Calculated properties

Q: What does GLLB-SC give for ordered GaTe$_{0.5}$Se$_{0.5}$ in P-6m2 (pressure: 2 GPa)?
A: The calculated band gap is 0.5 eV.
In experiments on GaTe0.5Se0.5 (alloy, monoclinic, C2/m), the band gap is 1.8 eV (nanostructure, photoluminescence).

Task: estimate the LDA result for 8H-ZnS in P63mc.
Answer: calculated band gap 2.2 eV
Experimentally, it has a band gap of 3.83 eV (8H).

Task: estimate the B3LYP result for Mg3Cd4HgSe8 in Pm (+2% biaxial strain in the (010) plane).
Answer: calculated band gap 2.1 eV

Q: What does HSE06 give for O$_{6}$Si$_{2}$Ti in C222 (+3% shear deformation between [001] and [100])?
A: The calculated band gap is 5.8 eV.

Task: estimate the WC result for Al$_{2}$CuPt in Cm.
Answer: calculated band gap 0.0 eV

Task: estimate the TASK result for MnPS3 in C2/m (+1.6% biaxial strain in the (001) plane).
Answer: calculated band gap 2.4 eV
When unstrained MnPS3 (monoclinic, C2/m) is measured, the optical gap is 3.0 eV.

Q: What does PBEsol give for ScBi2GaO6 in R3?
A: The calculated band gap is 3.0 eV.

Task: estimate the LAK result for Cs2Sn2Cl3Br3 in P-4m2 (+3.6% uniaxial strain along [100], other dimensions held).
Answer: calculated band gap 1.3 eV
In experiments on unstrained CsSnCl1.5Br1.5 (alloy, Pm-3m), the band gap is 2.26 eV (diffuse reflectance).

Q: What does LDA give for Mn4SeTe3 in P4mm (-1% biaxial strain in the (001) plane)?
A: The calculated band gap is 0.2 eV.

Task: estimate the LDA result for AsGa$_{2}$InSb$_{2}$ in P3m1 (+2.25% shear deformation between [0001] and [1-100]).
Answer: calculated band gap 0.0 eV

Task: estimate the PBE+SOC result for a 2D sheet of MoSSe.
Answer: calculated band gap 1.6 eV

Task: estimate the r²SCAN result for Mg$_{14}$NaNb in P-6m2 (+3% biaxial strain parallel to (11-20)).
Answer: calculated band gap 0.0 eV

Task: estimate the HSE06@PBE result for Al$_{2}$As$_{3}$Ga$_{4}$P$_{3}$ in P3m1 (-0.5% axial strain in the [11-20] direction).
Answer: calculated band gap 1.6 eV

Q: What does PW91 give for ZrTi7N4 in Cm (+2% biaxial strain in the (001) plane)?
A: The calculated band gap is 0.0 eV.

Task: estimate the PBE result for GeNiPtSi in Pmn2$_{1}$ (-1.6% axial strain in the [001] direction).
Answer: calculated band gap 0.0 eV

Q: What does HSE06@PBE give for ordered Na$_{0.5}$Li$_{0.5}$BaAs in P-62m?
A: The calculated band gap is 1.4 eV.

Task: estimate the PBEsol result for barium selenate in F-43m (cell parameters taken from BaSO$_{4}$).
Answer: calculated band gap 3.6 eV

Q: What does PBE give for cubic CaO$_{3}$V in Pm-3m (pressure: 2.5 GPa)?
A: The calculated band gap is 0.0 eV.

Task: estimate the HSEsol result for alpha-sodium hydroxide (-1% axial strain in the [100] direction).
Answer: calculated band gap 4.4 eV

Q: What does HSE06@PBE give for PbBr2 in R-3m (started as R-3m (form 1))?
A: The calculated band gap is 3.3 eV.
As measured, PbBr2 (Pnma) has a band gap of 4.1 eV (8 K, two-photon excitation spectroscopy).

Task: estimate the HSE06@PBE result for a sheet of SnSeS.
Answer: calculated band gap 1.8 eV

Task: estimate the HSE06@PBE result for ordered ZnSn$_{0.5}$Si$_{0.5}$O$_{3}$ in P2$_{1}$/c.
Answer: calculated band gap 4.1 eV

Task: estimate the PBE result for B1 cadmium telluride (-0.5% biaxial strain parallel to (001)).
Answer: calculated band gap 0.0 eV
Experiment gives unstrained CdTe (zinc blende, F-43m) a band gap of 1.5 eV.

Q: What does r²SCAN give for BiFeTe$_{2}$Zr$_{2}$ in P-4m2 (+3% biaxial strain parallel to (001))?
A: The calculated band gap is 0.0 eV.